DFT results

r²SCAN+U predicts that LaMgMnSnO<sub>6</sub> (Pc) has a maximum sphere-projected spin moment of 3.29 μ_B, an average spin splitting in the highest 1 eV of occupied states of 0.016 eV and a splitting between spin-up and spin-down bands averaged over the bottom 1 eV of empty states of 0.012 eV. r²SCAN gives Mg<sub>2</sub>MnAu<sub>9</sub> (P4/mmm) a maximum sphere-projected spin moment of 4.40 μ_B. r²SCAN predicts that Cr5P3 (P63/mcm) has a maximum sphere-projected spin moment of 2.41 μ_B. r²SCAN predicts that CaCo<sub>5</sub>As<sub>3</sub> (Cmcm) has a maximum sphere-projected spin moment of 1.31 μ_B and an energy of the most stable non-altermagnetic spin configuration with respect to the most stable altermagnetic one of -86 meV per magnetic atom. r²SCAN+U gives NiRuF<sub>6</sub> (R-3) a maximum sphere-projected spin moment of 1.73 μ_B. r²SCAN gives MnFe (Imma) a maximum sphere-projected spin moment of 3.41 μ_B. r²SCAN predicts that V<sub>11</sub>Al (Immm) has a maximum sphere-projected spin moment of 1.22 μ_B. r²SCAN gives Li2CrVS4 (C2/m) a maximum sphere-projected spin moment of 2.68 μ_B. r²SCAN+U gives ZnMn<sub>2</sub>(PO<sub>4</sub>)<sub>2</sub>·H<sub>2</sub>O (P2<sub>1</sub>/c) a maximum sphere-projected spin moment of 4.27 μ_B and an energy of the most stable non-altermagnetic spin configuration with respect to the most stable altermagnetic one of -2.8 meV per magnetic atom. r²SCAN predicts that FeWN<sub>2</sub> (P6<sub>3</sub>/mmc) has a maximum sphere-projected spin moment of 3.36 μ_B, an average spin splitting in the highest 1 eV of occupied states of 0.031 eV, a splitting between spin-up and spin-down bands averaged over the bottom 1 eV of empty states of 0.011 eV, a maximum spin polarisation of the current of 0.0 % and an energy of the most stable non-altermagnetic spin configuration with respect to the most stable altermagnetic one of 17 meV per magnetic atom. r²SCAN predicts that YCoSi (Pnma) has a maximum sphere-projected spin moment of 1.09 μ_B, an average spin splitting in the highest 1 eV of occupied states of 0.041 eV, a splitting between spin-up and spin-down bands averaged over the bottom 1 eV of empty states of 0.060 eV, a maximum spin polarisation of the current of 18 % and an energy of the most stable non-altermagnetic spin configuration with respect to the most stable altermagnetic one of 0.9 meV per magnetic atom. r²SCAN+U gives Ba<sub>3</sub>Fe<sub>2</sub>ZrO<sub>8</sub> (P-3m1) a maximum sphere-projected spin moment of 3.63 μ_B. r²SCAN+U gives CuMgGe<sub>2</sub>O<sub>6</sub> (C2/c) a maximum sphere-projected spin moment of 0.76 μ_B. r²SCAN gives Rb<sub>2</sub>OsF<sub>6</sub> (P-3m1) a maximum sphere-projected spin moment of 0.99 μ_B. r²SCAN+U predicts that MgNi<sub>4</sub>O<sub>8</sub> (R-3m) has a maximum sphere-projected spin moment of 1.70 μ_B. r²SCAN gives CrAl<sub>2</sub> (Cmcm) a maximum sphere-projected spin moment of 2.29 μ_B. r²SCAN+U gives V2OF5 (P1) a maximum sphere-projected spin moment of 1.45 μ_B. r²SCAN+U predicts that LaCo<sub>3</sub>Cr<sub>4</sub>O<sub>12</sub> (Im-3) has a maximum sphere-projected spin moment of 2.32 μ_B. r²SCAN+U predicts that SrFeBP<sub>2</sub>O<sub>8</sub>(OH)<sub>2</sub> (C2/c) has a maximum sphere-projected spin moment of 4.07 μ_B, an average spin splitting in the highest 1 eV of occupied states of 0.031 eV, a splitting between spin-up and spin-down bands averaged over the bottom 1 eV of empty states of 0.005 eV and an energy of the most stable non-altermagnetic spin configuration with respect to the most stable altermagnetic one of 0.2 meV per magnetic atom. r²SCAN predicts that FePd<sub>5</sub>Ag<sub>2</sub> (I4/mmm) has a maximum sphere-projected spin moment of 3.60 μ_B. r²SCAN+rVV10 gives Cs<sub>3</sub>Np<sub>3</sub>SnS<sub>8</sub> (R-3m) a maximum sphere-projected spin moment of 3.44 μ_B. r²SCAN gives Zr6FeTe2 (P-62m) a maximum sphere-projected spin moment of 1.77 μ_B. r²SCAN predicts that La3Zn2 (P4/mmm) has a maximum sphere-projected spin moment of 0.22 μ_B. r²SCAN+U gives FeTaNbO<sub>6</sub> (P4<sub>2</sub>nm) a maximum sphere-projected spin moment of 3.49 μ_B and an energy of the most stable non-altermagnetic spin configuration with respect to the most stable altermagnetic one of -4.6 meV per magnetic atom. r²SCAN+rVV10 gives TlCoZrSe<sub>3</sub> (P2<sub>1</sub>/m) a maximum sphere-projected spin moment of 1.82 μ_B. r²SCAN+rVV10 predicts that Rb<sub>2</sub>TlNpS<sub>4</sub> (P2/m) has a maximum sphere-projected spin moment of 2.61 μ_B. r²SCAN+U+rVV10 predicts that CsCoMnCl6 (C2) has a maximum sphere-projected spin moment of 3.80 μ_B. r²SCAN+U predicts that sodium cobalt phosphate (P2<sub>1</sub>/c) has a maximum sphere-projected spin moment of 2.52 μ_B and an energy of the most stable non-altermagnetic spin configuration with respect to the most stable altermagnetic one of -1.5 meV per magnetic atom. r²SCAN gives YZrFe<sub>2</sub>Ge<sub>2</sub>C (Cm) a maximum sphere-projected spin moment of 2.29 μ_B. r²SCAN predicts that ZrFeZn<sub>4</sub> (F-43m) has a maximum sphere-projected spin moment of 2.61 μ_B. r²SCAN predicts that AgMgPt<sub>2</sub>O<sub>6</sub> (Cmmm) has a maximum sphere-projected spin moment of 0.38 μ_B. Experimentally, CeMnSi2 (Cmcm) has an ordered moment of 2.24 μB (for Mn, 2 K, neutron powder diffraction). r²SCAN gives CeMnSi<sub>2</sub> (Cmcm) a maximum sphere-projected spin moment of 3.41 μ_B.